Compound & Space group & Functional & Remark & Result & experimental value \\
\hline
LaSbO3 & P21/c & DFT-HSE06 & - & theoretical smallest direct band-gap energy E$_g$,dir 3.08 eV & - \\
Rb2SiH6 & Fm-3m & DFT-HSE06 & - & theoretical smallest direct band-gap energy E$_g$,dir 3.58 eV & - \\
TiCaBaO$_4$ & Cmcm & DFT-HSE06 & - & theoretical smallest direct band-gap energy E$_g$,dir 5.38 eV & - \\
Fe$_2$OF$_4$ & P2/m & PBE+U & - & theoretical smallest direct band-gap energy E$_g$,dir 2.65 eV & - \\
yttrium oxyiodide & P4/nmm & DFT-HSE06 & - & theoretical smallest direct band-gap energy E$_g$,dir 4.81 eV & - \\
VNa$_3$NF$_5$ & P-1 & r2SCAN+U & - & theoretical smallest direct band-gap energy E$_g$,dir 2.00 eV & - \\
Te$_3$O$_8$ & C2 & DFT-HSE06 & - & theoretical smallest direct band-gap energy E$_g$,dir 3.30 eV & - \\
Fe$_4$SiO$_9$PF & Pmn2$_1$ & r2SCAN+U & - & theoretical smallest direct band-gap energy E$_g$,dir 1.42 eV & - \\
Sc$_4$C$_3$ & I-43d & DFT-HSE06 & - & theoretical smallest direct band-gap energy E$_g$,dir 1.01 eV & - \\
tin(II) bromide iodide & Pnma & DFT-HSE06 & - & theoretical smallest direct band-gap energy E$_g$,dir 3.07 eV & - \\
CdAu2Se2 & C222 & DFT-HSE06 & - & theoretical smallest direct band-gap energy E$_g$,dir 1.19 eV & - \\
RbNiSe$_2$H & P2$_1$/m & DFT-HSE06 & - & theoretical smallest direct band-gap energy E$_g$,dir 2.19 eV & - \\
Lu2TaO4(AsO4) & I-4 & DFT-HSE06 & - & theoretical smallest direct band-gap energy E$_g$,dir 6.19 eV & - \\
WTe$_2$Cl$_4$ & Cm & DFT-HSE06 & - & theoretical smallest direct band-gap energy E$_g$,dir 1.17 eV & - \\
potassium permanganate & I4$_1$/a & DFT-HSE06 & - & theoretical smallest direct band-gap energy E$_g$,dir 3.24 eV & - \\
Sn$_3$GaBa$_2$H & P3m1 & DFT-HSE06 & - & theoretical smallest direct band-gap energy E$_g$,dir 0.30 eV & - \\
Bi$_3$LiO$_4$Cl$_2$ & Amm2 & DFT-HSE06 & - & theoretical smallest direct band-gap energy E$_g$,dir 3.97 eV & - \\
RaGa2Cl8 & P422 & DFT-HSE06 & - & theoretical smallest direct band-gap energy E$_g$,dir 5.35 eV & - \\
AlKS$_2$ & Cmc2$_1$ & HSEsol & - & theoretical smallest direct band-gap energy E$_g$,dir 3.40 eV; density 2.20 g/cc & - \\
AgAl3S5 & P21 & DFT-HSE06 & - & theoretical smallest direct band-gap energy E$_g$,dir 3.49 eV & - \\
NaCl-type magnesium selenide & - & DFT-HSE06 & - & theoretical smallest direct band-gap energy E$_g$,dir 3.52 eV & MgSe (zincblende, F-43m): band gap 4.0 eV \\
A-neodymium oxide & - & DFT-HSE06 & 4f levels left out & theoretical smallest direct band-gap energy E$_g$,dir 5.66 eV & Nd2O3 (Ia-3): optical gap 4.8 eV (give or take 0.1, at an unstated temperature, by spectroscopic ellipsometry, on an epitaxial film) \\
tetragonal thallium monosulfide & I4/mcm & DFT-HSE06 & - & theoretical smallest direct band-gap energy E$_g$,dir 1.48 eV & TlS (α-NaFeO2 type, R-3m): optical gap 1.0 eV (normal conditions, approximate, optical absorption) \\
Fe$_2$Li$_3$O$_5$ & C2/m & r2SCAN+U & - & theoretical smallest direct band-gap energy E$_g$,dir 0.65 eV & - \\